First-principles data

We ran r2SCAN on substitutional Cd on the Tl site (CdTl) in rhombohedral TlLuS$_2$ (R-3m, #166) (1 in 7) and found that its lattice constant a is 3.920 Å, its lattice constant c is 22.42 Å, its mean distance from the doped site to its 6 nearest neighbours is 3.171 Å and its change in volume per atom is -0.967 %.
When monoclinic Al$_2$ZnNiIr$_2$Zr$_3$ (Cm, #8) is calculated with r2SCAN, the lattice constant a is 7.151 Å, the lattice constant b is 12.25 Å and the lattice constant c is 3.431 Å.
When substitutional Cd on the B site (CdB) in monoclinic CsBC$_4$N$_4$ (C2/c, #15) (1 in 4) is calculated with r2SCAN, the lattice constant a is 10.55 Å, the lattice constant b is 15.53 Å, the lattice constant c is 7.614 Å, the mean distance from the doped site to its 4 nearest neighbours is 2.162 Å and the change in volume per atom is 5.434 %.
When substitutional Na on the Si site (NaSi) (site 1 of 2) in beta-FeSi$_2$ (1 in 16) is calculated with PBEsol, the lattice constant a is 9.951 Å, the lattice constant b is 7.780 Å, the lattice constant c is 7.781 Å, the mean distance from the doped site to its 9 nearest neighbours is 2.542 Å and the change in volume per atom is 3.127 %.
We ran PBEsol on orthorhombic Sn$_3$Au$_4$Ba$_2$Sb (C222, #21) and found that its lattice constant a is 6.790 Å, its lattice constant b is 6.815 Å and its lattice constant c is 11.12 Å.
We ran r2SCAN on Ge substituting for P (next to 1 Al and 3 Ga) in Ga2Al3N3P2 (R3m) (1 in 8) and found that its lattice constant a is 3.386 Å, its lattice constant c is 43.05 Å, its mean distance from the doped site to its 4 nearest neighbours is 2.336 Å and its change in volume per atom is 0.263 %.
When a (101)-oriented slab of CdO (about 10 Å thick) is calculated with PBEsol, the lattice constant a is 6.656 Å, the lattice constant b is 6.656 Å, the mean distance to the nearest neighbour is 2.073 Å and the height between the outermost atoms is 8.716 Å.
We ran r2SCAN on titanium incorporated on the nickel sublattice (Ti_Ni) in 2H-BaNiO3 (1 in every 6 substituted) and found that its lattice constant a is 5.682 Å, its lattice constant c is 4.806 Å, its mean distance from the doped site to its 6 nearest neighbours is 1.957 Å and its change in volume per atom is 1.728 %.
In the lab, TiO2 (I41/amd) shows a = 3.784, c = 9.515 Å (anatase). When anatase TiO2 (I41/amd) is calculated with r2SCAN, the lattice constant a is 3.778 Å and the lattice constant c is 9.584 Å.
We ran r2SCAN on substitutional Yb on the Sc site (YbSc) in tetragonal IrSc$_2$O$_6$ (P4$_2$/mnm, #136) (1 in 8) and found that its lattice constant a is 4.743 Å, its lattice constant c is 9.443 Å, its mean distance from the doped site to its 6 nearest neighbours is 2.185 Å and its change in volume per atom is 1.267 %.
We ran PBEsol on tetragonal Ga$_2$IrFe$_2$RuTi$_2$ (P-4m2, #115) and found that its lattice constant a is 4.184 Å, its lattice constant c is 5.915 Å, its density is 10.27 g/cm³, its mean distance to the nearest neighbour is 2.555 Å and its mean distance from Ga to its 8 nearest neighbours is 2.562 Å.
We ran r2SCAN on a sheet of ZrPtSSe3 and found that its lattice constant a is 3.707 Å, its lattice constant b is 6.156 Å and its height between the outermost atoms is 3.244 Å.
When trigonal RhIrBaO$_6$ (P312, #149) is calculated with r2SCAN, the lattice constant a is 5.290 Å and the lattice constant c is 5.555 Å.
When Cs2RbI3 (Immm) is calculated with HSE06, the lattice constant a is 5.437 Å, the lattice constant b is 7.718 Å, the lattice constant c is 16.33 Å, the density is 3.548 g/cm³, the mean distance to the nearest neighbour is 3.809 Å and the shortest distance between two atoms is 3.758 Å.
When substitutional Nb on the Zn site (NbZn) in zinc-blende ZnTe (1 in 16) is calculated with r2SCAN, the lattice constant a is 6.142 Å, the mean distance from the doped site to its 4 nearest neighbours is 2.772 Å and the change in volume per atom is 1.377 %.
We ran r2SCAN on Mg2Pd3Sb (P-3m1) and found that its lattice constant a is 4.534 Å, its lattice constant c is 11.18 Å, its density is 8.170 g/cm³, its mean distance to the nearest neighbour is 2.744 Å and its shortest distance between two atoms is 2.705 Å.